[DFT-r2SCAN] V5Al2H3 [R-3m, no. 166]: computed VBM–CBM gap = 0.00 eV
[DFT-HSE06] MgTe2O5 [Pbcn, no. 60]: computed VBM–CBM gap = 3.37 eV
[DFT-HSE06] RbSb [P212121, no. 19]: computed VBM–CBM gap = 1.13 eV; vs experimental value: band gap 0.88 eV
[HSE06 with spin-orbit coupling] NbOI2 [C2, no. 5]: computed VBM–CBM gap = 1.49 eV; vs experimental value: NbOI2 (C2): optical gap 1.74 eV (nanostructure, 100 nm, optical absorption)
[DFT-HSE06] ZrTi2S6 [C2/m, no. 12]: computed VBM–CBM gap = 0.93 eV
[DFT-r2SCAN] Cs2Mo2O7 [Cmce]: computed VBM–CBM gap = 3.51 eV
[DFT-r2SCAN] ScRhZnSn [F-43m]: computed VBM–CBM gap = 0.00 eV
[DD-RSH-CAM with spin-orbit coupling] TlInCl2 [Pmmn, no. 59]: computed VBM–CBM gap = 2.58 eV